With rev-vdW-DF2, we obtain for molybdenum rhenium selenide (MoReSe4) (P-6m2) a density of 8.166 g cm⁻³, an average nearest-neighbor distance of 2.537 Å, a lattice constant a of 3.306 Å, a unit cell dimension c of 12.85 Å and a Se-site bond length averaged over the 3 nearest neighbours of 2.537 Å.
With GGA-PBEsol, we obtain for cadmium mercury tin selenide (CdHgSnSe4) (I-4) a density of 6.448 g cm⁻³, an average nearest-neighbor distance of 2.589 Å, a lattice constant a of 5.791 Å, a unit cell dimension c of 11.48 Å and a Se-site bond length averaged over the 3 nearest neighbours of 2.627 Å.
With GGA-PBE, we obtain for rubidium tungsten chloride (Rb2WCl6) (Fm-3m) a density of 3.567 g cm⁻³, an average nearest-neighbor distance of 2.657 Å and a W-site bond length averaged over the 6 nearest neighbours of 2.386 Å.
With GGA-PBE, we obtain for Pd6Ge2Si (P-62c) a density of 9.898 g cm⁻³, an average nearest-neighbor distance of 2.507 Å, a lattice constant a of 6.657 Å and a unit cell dimension c of 7.098 Å.
With GGA-PBEsol, we obtain for FeCoNi6 intermetallic (P4/mmm) a density of 9.227 g cm⁻³, an average nearest-neighbor distance of 2.454 Å, a lattice constant a of 3.475 Å, a unit cell dimension c of 6.959 Å and a Fe-site bond length averaged over the 12 nearest neighbours of 2.462 Å.
With GGA-PBE, we obtain for cobalt platinum silicide (CoPtSi2) (Pmm2) a density of 9.838 g cm⁻³, an average nearest-neighbor distance of 2.355 Å, a lattice constant a of 3.215 Å, a cell parameter along the b axis of 3.241 Å, a unit cell dimension c of 5.024 Å and a Pt-site bond length averaged over the 6 nearest neighbours of 2.492 Å.
Calculations on HgO (F-43m) with GGA-PBE yield a density of 9.645 g cm⁻³, an average nearest-neighbor distance of 2.296 Å, a lattice constant a of 5.303 Å and a Hg-site bond length averaged over the 4 nearest neighbours of 2.296 Å. Experiment gives HgO (Pnma) a density of 11.14 g/cm³ (298 K).
Calculations on zinc(II) oxide (F-43m) with GGA-PBE yield a density of 5.450 g cm⁻³, an average nearest-neighbor distance of 2.004 Å, a lattice constant a of 4.629 Å and a minimum Zn–neighbor distance d_min of 2.004 Å. Measurements on it find a = 4.47 Å (zinc-blende). Measurements on ZnO (zincite, P63mc) find a density of 5.606 g/cm³.
With GGA-PBEsol, we obtain for VW intermetallic (Pm-3m) a density of 13.70 g cm⁻³ and an average nearest-neighbor distance of 2.644 Å.
Calculations on Sb (Im-3m) with GGA-PBE yield a density of 7.434 g cm⁻³, an average nearest-neighbor distance of 3.281 Å, a lattice constant a of 3.789 Å and a Sb-site bond length averaged over the 8 nearest neighbours of 3.281 Å. When Sb (trigonal, R-3m) is measured, the density is 6.62 g/cm³ (293 K).
Calculations on Au (Fm-3m) with GGA-PBE yield a density of 17.98 g cm⁻³, an average nearest-neighbor distance of 2.952 Å, a lattice constant a of 4.175 Å and an Au-site bond length averaged over the 12 nearest neighbours of 2.952 Å. When it is measured, the density is 19.3 g/cm³ (native gold) and a = 4.08 Å (fcc).
With GGA-PBEsol, we obtain for thallium aluminum titanium sulfide (TlAlTi2S6) (Pmm2) a density of 3.584 g cm⁻³, an average nearest-neighbor distance of 2.295 Å, a lattice constant a of 4.688 Å, a cell parameter along the b axis of 9.217 Å, a unit cell dimension c of 5.570 Å and an Al-site bond length averaged over the 4 nearest neighbours of 2.273 Å.